First-principles data

Within DFT-r2SCAN, aluminium nitride (+1% [0001] uniaxial strain, lateral dimensions fixed) is found to have an energy difference ΔE with respect to the unstrained lattice of 1.247 meV/atom and a uniaxial stress σ (positive in tension) of 3.836 GPa.
Within optB88-vdW, Mo₃WSe₄Te₄ (P3m1, No. 156) (+1.12% [11̄00]/[112̄0] shear strain) is found to have an energy difference ΔE with respect to the unstrained lattice of 0.500 meV/atom and a shear stress τ of 0.584 GPa.
Within EAM (force field), CoMo₂Ti₃ (P4/mmm, No. 123) is found to have a cell volume per atom of 15.8 Å^3/atom.
Within MACE-MPA-0+D3(BJ) (machine-learned potential), MgCd3O4 (P-43m) (+1.5% uniaxial strain along [110]) is found to have a lowest zone-center optical phonon frequency (negative if imaginary) of 71.30 1/cm.
As measured, unstrained ScN (Fm-3m) has a volume of 11.46 Å³/atom (diffraction). rock-salt scandium(III) nitride (+1.5% uniaxial deformation along [111]) was studied in DFT-HSE06, where its cell volume per atom equals 11.4 Å^3/atom.
Within DFT-HSE06, W₄SnS₃Se₇ (P3m1, No. 156) is found to have a computed energy gap of 0.00 eV.
SnGe5 (Imm2) was studied in DFT-HSE06, where its cell volume per atom equals 24.8 Å^3/atom.
KLaGeF6 (P3) was studied in DFT-r2SCAN, where its elastic stiffness c13 equals 19.10 GPa, its elastic stiffness c33 equals 94.49 GPa, its elastic stiffness c44 equals 18.86 GPa, its polycrystalline Poisson's ratio ν (Hill average) equals 0.264, its longitudinal wave speed cL in a polycrystal equals 4.066 km/s and its polycrystalline transverse sound velocity equals 2.303 km/s.
Zr₂HfC₃ (P3m1, No. 156) ((0001)-plane biaxial strain: -0.8%) was studied in DFT-PBEsol (remark: without LO-TO splitting), where its ω_max(Γ) equals 671 1/cm.
MgCd₂S₂Te (I4̄m2, No. 119) was studied in DFT (LDA), where its cell volume per atom equals 25.7 Å^3/atom.
Cd5OTe4 (I-4m2) was studied in DFT-r2SCAN, where its lowest zone-center optical phonon frequency (negative if imaginary) equals 23.31 1/cm, its κl,avg (300 K) equals 1.328 W/mK, its κL perpendicular to c at 300 K equals 1.592 W/mK and its direction-averaged lattice contribution to the thermal conductivity at 300 K with every element isotopically pure equals 1.336 W/mK.
Within DFT-HSE06, ordered Sn₀.₁₂₅Ge₀.₁₂₅Si₀.₇₅ (Pmm2, No. 25) (+3% [010]/[001] shear strain) is found to have a computed energy gap of 0.73 eV.
PtCo₅ (Cmmm, No. 65) was studied in DFT-r2SCAN, where its DOS near EF (about ±0.2 eV) equals 0.702 states/eV per atom, its spin polarization near the Fermi level equals -65.64 % and its maximum site-projected spin moment equals 2.060 Bohr magnetons.
Ni₃Nb₂Mg (P4/mmm, No. 123) ((001)-plane biaxial strain: -1.6%) was studied in r²SCAN+rVV10, where its computed energy gap equals 0.00 eV.
Within PET-MAD-S 1.6 (machine-learned potential), In₂C₃N₆ (R32, No. 155) is found to have a bulk modulus K of 80 GPa.
Within DFT-PBEsol, Cd₂Ir₃Zr₂ (R3̄m, No. 166) (-1.2% uniaxial deformation along [11̄00]) is found to have a cell volume per atom of 18.4 Å^3/atom.
AlB4N5 (R3m) was studied in DFT-HSE06 (remark: doubtful: it includes the strain energy of another functional's geometry), where its heat of formation equals -1.07 eV/atom.
Within r²SCAN+D3(BJ), Ca₃S₂Se (Immm, No. 71) (remark: doubtful: it includes the strain energy of another functional's geometry) is found to have a heat of formation of -2.48 eV/atom.
Be₄S₃O (Cm, No. 8) was studied in DFT-PBEsol, where its mass per unit volume equals 2.518 g/cm3, its avg. NN distance rNN equals 1.876 Å, its unit-cell edge length a equals 12.03 Å, its b-axis lattice constant equals 3.272 Å, its cell length c equals 5.613 Å and its β angle of the conventional unit cell equals 117.8 deg.
YKSeS (C2/m, No. 12) was studied in vdW-DF2, where its heat of formation equals -2.09 eV/atom.
Within DFT-r2SCAN, CuAgSb (F4̄3m, No. 216) is found to have a DOS near EF (about ±0.2 eV) of 0.332 states/eV per atom and a mean Fermi speed of 10.17 10⁵ m/s.
Within PET-MAD-S 1.6 (machine-learned potential), RbKTl2Au4Te4 (C2/m) is found to have a Hill shear modulus of 15.29 GPa, a VRH-averaged elastic modulus E of 39.66 GPa, a highest zone-center phonon frequency of the computed cell of 152.3 1/cm, an excess enthalpy over a mechanical mixture of P3̄m1 KTlAu₂Te₂ and P3̄m1 RbTlAu₂Te₂ of 1.353 meV/atom, a polycrystalline Poisson's ratio ν (Hill average) of 0.297 and a longitudinal wave speed cL in a polycrystal of 2.563 km/s.
Al₃CoPt₂ (P4/mmm, No. 123) (+0.75% uniaxial deformation along [110]) was studied in PET-OMAD-S (machine-learned potential), where its cell volume per atom equals 13.3 Å^3/atom.
In₂BiKI₅Cl (P1, No. 1) was studied in DFT-HSE06, where its computed energy gap equals 2.80 eV.